Calculated properties

r2SCAN gives ordered NiGe0.25Si0.75 [Amm2, #38] (+0.75% (001) biaxial strain) a volume of 11.9 Å^3/atom.
GFN1-xTB (tight binding) gives Si5C4Sn [R3m] a volume of 14.4 Å^3/atom.
PET-MAD-S 1.6 (machine-learned potential) gives CsScBr2Cl [P4/mmm, #123] (+1.5% (110) biaxial strain) a volume of 30.9 Å^3/atom.
vdW-DF-C09 gives SrTiO2 [R3m, #160] (remark: doubtful) a volume of 16.1 Å^3/atom.
PBE predicts that Co2ZrSnH6 [Amm2] (spins alternating (100) planes) has a volume of 8.8 Å^3/atom.
PBEsol predicts that Sr2RuNbO6 [C2/m, #12] (under uniaxial strain of -2% in the [010] direction) has a volume of 12.3 Å^3/atom.
vdW-DF-cx gives KNaAl2Te4 [I422] (-1.5% uniaxial strain along [001]) a volume of 30.1 Å^3/atom.
Experiment gives Ag2S (P21/c) a volume of 18.93 Å³/atom (diffraction). PBEsol gives Ag2S [Cmcm, #63] (relaxed from Cmcm) a volume of 19.4 Å^3/atom.
Experiment gives MnV (Pm-3m) a volume of 12.19 Å³/atom (diffraction). MACE-MPA-0 (machine-learned potential) predicts that MnV [P-6m2, #187] (remark: doubtful: it relaxed to a cell whose proportions differ from the given one's by over 8%) has a volume of 12.0 Å^3/atom.
rev-vdW-DF2 predicts that MoAsI [P-6m2] has a volume of 21.6 Å^3/atom.
PBE predicts that ZrNb5 [P2/m, #10] (under uniaxial strain of +0.75% in the [010] direction) has a volume of 18.8 Å^3/atom.
PBEsol gives MgNiCr4O8 [F-43m, #216] a volume of 10.2 Å^3/atom.
When Al (Fm-3m) is measured, the volume is 16.41 Å³/atom (diffraction). PBE gives Al [Fm-3m] a volume of 16.5 Å^3/atom.
revTPSS predicts that Li2TaSbO6 [R-3] has a volume of 10.6 Å^3/atom.
PET-OMat-S (machine-learned potential) predicts that Rb2CuInF6 [Fm-3m, #225] has a volume of 16.7 Å^3/atom.
LDA predicts that Ni4Zn3Si3 [Pm, #6] has a volume of 12.2 Å^3/atom.